Computed values

fluorite-type PtAl2 (space group Fm-3m), +2% uniaxial strain along [111] by hybrid DFT (HSE06) → volume per atom 17.2 Å³ per atom [measured: unstrained PtAl2 (Fm-3m): volume 17.20 Å³/atom (diffraction)]
Al₄CuRu (space group P4/mmm) by WC → N(E) within ~0.2 eV of E_F 0.462 states/eV per atom
1T-PdSe₂ (space group P3̄m1), +1% [11̄00] uniaxial strain by PET-OMat-S (machine-learned potential) → E_strain 0.496 meV per atom, stress along the uniaxial loading direction (positive for tension) 0.828 GPa
ScCs₃F₆ (space group Fm3̄m) by HSE06+BSE → exciton binding energy (lowest direct state) 2.320 eV, energy of the first bright exciton 6.214 eV, lowest photon energy hν with α ≥ 10 μm⁻¹ 6.665 eV, 589 nm reflectivity 4.746 %, real part of the complex refractive index at 589 nm 1.557
Hg5ZnSe5Te (space group Pmm2) by DFT (PBEsol) → formation energy -0.24 eV atom⁻¹
InNi₂Ce (space group Fm3̄m), cell parameters taken from CeAu₂In by PBEsol+SOC → magnetic moment 0.04 μB per atom
Pb₂SO (space group Pmma) by DFT (PBEsol) → volume per atom 21.1 Å³ per atom
L12 TiIr3 (space group Pm-3m) by PBEsol+DMFT → largest long-lived d-shell local moment in the paramagnetic state 0.027 Bohr magnetons, maximum equal-time d-shell moment 1.565 Bohr magnetons, quasiparticle mass enhancement 1.015
Al₃InN₂P₂ (space group Cmm2), cell parameters taken from InAl₃N₂As₂ by DFT (r2SCAN) (remark: doubtful: it relaxed to a cell whose proportions differ from the given one's by over 8%) → 589 nm reflectivity 23.01 %, real part of the complex refractive index at 589 nm 2.816, optical constant k at λ = 589 nm 0.264, real part of the complex refractive index at 193 nm 2.267, optical constant k at λ = 193 nm 2.208
MgPd3Cu2 (space group P-3m1), +1.5% biaxial strain in the (10-10) plane by DFT (r2SCAN) → volume per atom 14.1 Å³ per atom
Sn₂Nb (space group P6₄22) by AM05 (remark: doubtful: it includes the strain energy of another functional's geometry) → ΔE relative to Fddd 6.210 meV per atom
HfTaSnS6 (space group P3m1) by HSE06+D3(BJ) (remark: doubtful: it includes the strain energy of another functional's geometry) → formation energy -1.18 eV atom⁻¹